trigonal In2SeS (P-3m1, trigonal) was studied in DFT (LDA), where its volume equals 27.0 Å³ per atom. the (10-10) hexagonal LiBaBi surface (P-62m, hexagonal) (7.3 Å thick layer) was studied in HSE06@PBE, where its electron affinity equals 2.19 eV. Within DFT-PBE, the (0001) hcp K surface (11.7 Å thick layer) is found to have a surface energy of 0.10 J/m². When K (Im-3m) is measured, the mean surface energy is 0.12 J/m². the (101) tetragonal PtAu surface (P4/mmm, tetragonal) (3.7 Å thick layer) was studied in DFT-PBEsol, where its surface energy equals 1.60 J/m². Within DFT-PBEsol, monoclinic Mg8S6SeTe (Cm, monoclinic) is found to have an electron effective mass of 0.24 electron masses. the (001) CrB-type ZrNi surface (10.2 Å thick layer) was studied in DFT-PBE, where its mean distance to the nearest neighbour equals 2.592 Å, its distance between the film's outermost nuclei equals 7.994 Å and its shortest distance between two atoms equals 2.566 Å. Within PET-OMat-S (machine-learned potential), trigonal Ta2NbC3 (P-3m1, trigonal) (remark: without LO-TO splitting) is found to have a highest zone-center phonon of 622 cm⁻¹. Within DFT-PBEsol, orthorhombic VMoCo2Si2 (Pmn2_1, orthorhombic) is found to have a density of states within about 0.4 eV of the Fermi level of 0.737 states/eV per atom. A sheet of orthorhombic GeS (Pnma) (2 layers) was studied in DFT-r2SCAN, where its ionization energy equals 5.12 eV. Experimentally, GeS (orthorhombic (GeS-type, Pnma)) has an ionisation energy of 5.7 eV (photoemission). Within DFT-PBEsol, As substituting for Si (next to 4 Ni) in CoNi3Si8 (Pmmm) (1 in 16) is found to have a density of states within about 0.4 eV of the Fermi level of 0.235 states/eV per atom. Within rev-vdW-DF2, a sheet of Sn2SSe (Pmc21) (2 layers) is found to have a theoretical smallest direct gap of 1.139 eV. Within DFT-PBE, hexagonal Cu2SnBi (P-6m2, hexagonal) (remark: doubtful) is found to have a mean Fermi velocity of 8.376 10⁵ m/s. Within DFT-r2SCAN, O-site N (N(O)) in cubic Ba2ZrTiO6 (Fm-3m, cubic) (1-in-24 replacement) is found to have a lattice constant a of 8.206 Å, a mean distance from the doped site to its 2 nearest neighbours of 2.079 Å and a change in volume per atom of 0.557 %. Within DFT-PBEsol, Cu-site Mn (Mn(Cu)) (site 2 of 4) in tetragonal Au3Ag2Cu7 (P-4m2, tetragonal) (x_Mn = 7.14%) is found to have a spin polarisation near the Fermi level of -11.33 %, a net spin moment of the cell of 4.249 μB and a largest spin moment on one atom of 3.872 μB. the (11-20) rhombohedral ZnSiN2 surface (R3m, rhombohedral) (9.2 Å thick layer) was studied in DFT-PBE, where its electron affinity equals 4.28 eV. the (110) Heusler VMn2Al surface (Fm-3m, cubic) (6.2 Å thick layer) was studied in DFT (LDA) (remark: doubtful), where its magnetic moment equals 0.79 μB per atom. Within DFT-r2SCAN, the (001) orthorhombic SnBi surface (Cmce, orthorhombic) (9.7 Å thick layer) is found to have a density of states within about 0.2 eV of the Fermi level of 0.505 states/eV per atom. Within DFT-PBEsol, Mo2Co2NiSi4 (P3m1) is found to have a lattice constant a of 3.746 Å, a lattice constant c of 9.959 Å, a density of 6.596 g/cm³, a mean distance to the nearest neighbour of 2.313 Å and a shortest distance between two atoms of 2.277 Å. Within DFT-PBEsol, the (11-20) trigonal BaAlSiH surface (P3m1, trigonal) (6.5 Å thick layer) is found to have a distance between the film's outermost nuclei of 6.627 Å and a shortest distance between two atoms of 1.669 Å. A neutral Al vacancy (V(Al)) (site 3 of 6) in orthorhombic TaNb2MoAl12 (Pmmm, orthorhombic) (32-atom supercell, referenced to the pure elements) was studied in PET-OMat-S (machine-learned potential), where its formation energy equals 1.64 eV. Within DFT-PBEsol, a neutral Ti vacancy (V(Ti)) in orthorhombic TiPdSi2 (Pmc2_1, orthorhombic) (supercell size: 32 atoms) is found to have a mean outward shift of the defect site's first shell of neighbours of -0.078 Å and a largest shift of a host atom of 0.132 Å. Within Stillinger-Weber (force field), the (010) monoclinic Zn3S2Se surface (Cc, monoclinic) (5.7 Å thick layer) is found to have a surface energy of 1.07 J/m². Within PBE+D3(BJ), a 2D slab of hexagonal TaSSe (P6_3mc, hexagonal) (layer count 3) is found to have a cleavage energy of 0.57 J/m². Within DFT-PBE, the (010) orthorhombic TiSi surface (Cmmm, orthorhombic) (14.6 Å thick layer) is found to have a surface energy of 1.15 J/m².